Computed values

Task: estimate the r2SCAN+D4 result for C14H8N2Se3 (No. 29) (under 8 GPa pressure).
Answer: calculated smallest valence-to-conduction band gap at the same k-point 1.307 eV

Task: estimate the DFT-LDA result for chalcopyrite AgInS2 (I-42d).
Answer: calculated smallest valence-to-conduction band gap at the same k-point 0.221 eV
When it is measured, the band gap is 1.9 eV (chalcopyrite).

Task: estimate the r²SCAN result for TiCu2Al4 (R-3m).
Answer: ρ 4.502 g/cm^3, average distance from each atom to its closest neighbor 2.505 Å, cell parameter a 4.154 Å, unit cell dimension c 20.95 Å and mean bond length between the Cu site and its 11 nearest neighbours 2.681 Å

Task: estimate the HSE result for Au5Al3 (Cmmm).
Answer: density of states within about 0.2 eV of the Fermi energy 0.178 states/eV per atom

Q: What does rSCAN give for Rh2CuGe (Fm-3m)?
A: The density of states within about 0.2 eV of the Fermi energy is 0.369 states/eV per atom and the average Fermi velocity is 5.483 10⁵ m/s.

Task: estimate the r²SCAN result for the strontium titanium nickel arsenide SrTiNiAs2 (No. 119) (at the lattice parameters of SrVNiAs2).
Answer: density of states within about 0.2 eV of the Fermi energy 0.172 states/eV per atom

Q: What does AM05 give for C3 N1 P2 Rh1 Sr3 (No. 6)?
A: The calculated smallest valence-to-conduction band gap at the same k-point is 0.545 eV.

Task: estimate the GGA-PBEsol result for intermetallic RuPt3 (No. 129) (under 10 GPa pressure).
Answer: density of states within about 0.2 eV of the Fermi energy 1.229 states/eV per atom

Task: estimate the GGA-PBEsol result for Bi2WO6 (bismuth tungstate) (No. 41) (biaxially strained by -2% in the (100) plane) (remark: doubtful).
Answer: average electron effective mass 1.31 m₀

Q: What does HSE give for intermetallic CrRu2Ir6 (No. 12)?
A: The formation enthalpy is 0.08 eV per atom.

Task: estimate the vdW-DF-cx result for Mn2Co3NiAu2N (Fmm2) (-2.25% biaxial strain in the (001) plane).
Answer: density of states within about 0.2 eV of the Fermi energy 0.807 states/eV per atom, spin polarization near the Fermi level -31.20 % and largest atomic spin magnetic moment 2.966 Bohr magnetons

Task: estimate the AM05 result for 211 MAX phase Nb2AlC (+3.6% [11-20] uniaxial strain).
Answer: calculated band gap 0.00 eV
When unstrained Nb2AlC (MAX phase, P63/mmc) is measured, the band gap is 0 eV (a metal, no gap).

Q: What does SevenNet-0 (machine-learned potential) give for the copper silicide CuSi (No. 216)?
A: The formation enthalpy is 0.58 eV per atom.

Q: What does WC give for ordered TiFeIrAl0.5Ga0.5 (No. 115)?
A: The mean atomic volume is 13.1 Å³/atom.

Q: What does r²SCAN give for intermetallic Ca4Pd3Zn (No. 25) (at the lattice parameters of Ca4Cu3Zn)?
A: The average distance from each atom to its closest neighbor is 2.817 Å and the mean bond length between the Pd site and its 2 nearest neighbours is 2.648 Å.

Q: What does GGA-PBEsol give for 2H-silicon carbide (starting prototype: wurtzite)?
A: The mean atomic volume is 10.3 Å³/atom.
Experimentally, it has a volume of 10.34 Å³/atom (diffraction).

Q: What does GGA-PBEsol give for rhombohedral BiAlO3 (R3c) (+1.2% uniaxial strain along [11-20]) (remark: doubtful)?
A: The hole conductivity effective mass (directional harmonic mean) is 1.497 m₀.

Task: estimate the GGA-PBEsol result for Se5 Sn5 Te1 Zn1 (No. 25).
Answer: density of states within about 0.4 eV of the Fermi energy 0.163 states/eV per atom

Task: estimate the r²SCAN result for intermetallic PtNi4Al5 (No. 83) (biaxially strained by -1% in the (001) plane).
Answer: mean atomic volume 12.2 Å³/atom

Task: estimate the PET-MAD-S 1.6 (machine-learned potential) result for As3 Pb2 Sb3 Sn1 Zn3 (No. 8) (remark: without LO-TO splitting).
Answer: top zone-centre optical mode 223 cm-1

Task: estimate the PET-OMat-S (machine-learned potential) result for intermetallic ScTi4Ga5 (No. 123).
Answer: formation enthalpy -0.48 eV per atom

Q: What does r²SCAN give for the cesium scandium telluride CsScTe2 (No. 194)?
A: The c13 is 19.13 GPa, the c33 is 63.46 GPa, the c44 is 20.03 GPa, the Poisson's ratio νH in the Hill approximation is 0.254, the longitudinal sound velocity vl (polycrystalline) is 3.374 km s⁻¹ and the polycrystalline shear wave velocity is 1.939 km s⁻¹.

Task: estimate the HSE result for BeTe (F-43m) (-2.4% uniaxial strain along [110]).
Answer: mean atomic volume 22.0 Å³/atom

Task: estimate the MACE-MPA-0 (machine-learned potential) result for intermetallic LiSc4Ir2 (No. 166) (remark: without LO-TO splitting).
Answer: top zone-centre optical mode 358 cm-1

Q: What does evGW@r2SCAN give for the copper cadmium gallium telluride CuCd2GaTe4 (No. 31) (remark: doubtful)?
A: The extinction coefficient at 589 nm is 0.308.

Q: What does GGA-PBEsol give for Cd1 Pb2 S1 Se2 (No. 107) (biaxially strained by -0.8% in the (001) plane)?
A: The density of states within about 0.2 eV of the Fermi energy is 0.070 states/eV per atom, the total energy per atom referenced to zero strain is 1.572 meV/atom and the avg. in-plane stress (+ = tension) is -1.117 GPa.

Task: estimate the r²SCAN result for Nb5Si3 (pentaniobium trisilicide) (No. 140) (+3% [100] uniaxial strain, lateral dimensions fixed).
Answer: density of states within about 0.4 eV of the Fermi energy 0.410 states/eV per atom, total energy per atom referenced to zero strain 16.97 meV/atom and applied uniaxial stress (σ > 0 for tension) 10.83 GPa

Task: estimate the GGA-PBEsol result for intermetallic Ag7Co3 (No. 12).
Answer: mean atomic volume 14.9 Å³/atom

Task: estimate the LC-ωPBE result for PbCd2SeTe2 (P3m1) (at 0.5 GPa).
Answer: calculated band gap 5.02 eV

Q: What does HSE give for NpP (neptunium monophosphide) (No. 194)?
A: The magnetic moment is 1.99 μB/atom.

Task: estimate the r²SCAN result for Fe4SiGe3 (Cm) (spins ferromagnetic).
Answer: magnetic moment 0.96 μB/atom

Q: What does HISS give for the calcium copper oxide CaCuO2 (No. 65) (+3% (010) biaxial strain, out-of-plane dimension fixed) (remark: doubtful)?
A: The calculated band gap is 0.20 eV.
In the lab, unstrained CaCuO2 (P4/mmm) shows a band gap of 1.5 eV.